Computed values

| Compound | Symmetry | System | Theory | Atomic volume [Å3/atom] | expt. |
|---|---|---|---|---|---|
| F7 Gd2 Rb1 | C2/m | - | PBE | 18.5 | - |
| Cm2SeF4 | R-3m | - | r2SCAN | 15.7 | - |
| Cu3 Li1 O12 V4 | R3 | - | r2SCAN | 9.8 | - |
| B4 O7 Sr1 | C2 | - | r2SCAN | 8.4 | B4 O7 Sr1 (Pmn21): volume 8.37 Å³/atom (diffraction) |
| Rh2Pt7B | R3m | - | r2SCAN | 14.2 | - |
| Co3 Eu2 P4 Ru1 | C222 | - | r2SCAN | 16.0 | - |
| Al1 Mg1 O4 Sc1 | R3m | - | HSE06 | 10.7 | - |
| Au1 Hg1 I3 | P21 | NSP calculation | r2SCAN+rVV10 | 36.7 | - |
| Hf3 O11 Ta2 | P21/c | - | HSE06 | 11.7 | - |
| Co1 F6 Fe1 Li1 | P321 | - | r2SCAN+U | 11.1 | - |
| bismuthinite (Bi2S3) | Pnma | - | r2SCAN+D4 | 25.3 | volume 25.11 Å³/atom (diffraction) |
| RhIn4 | Amm2 | - | r2SCAN | 23.1 | - |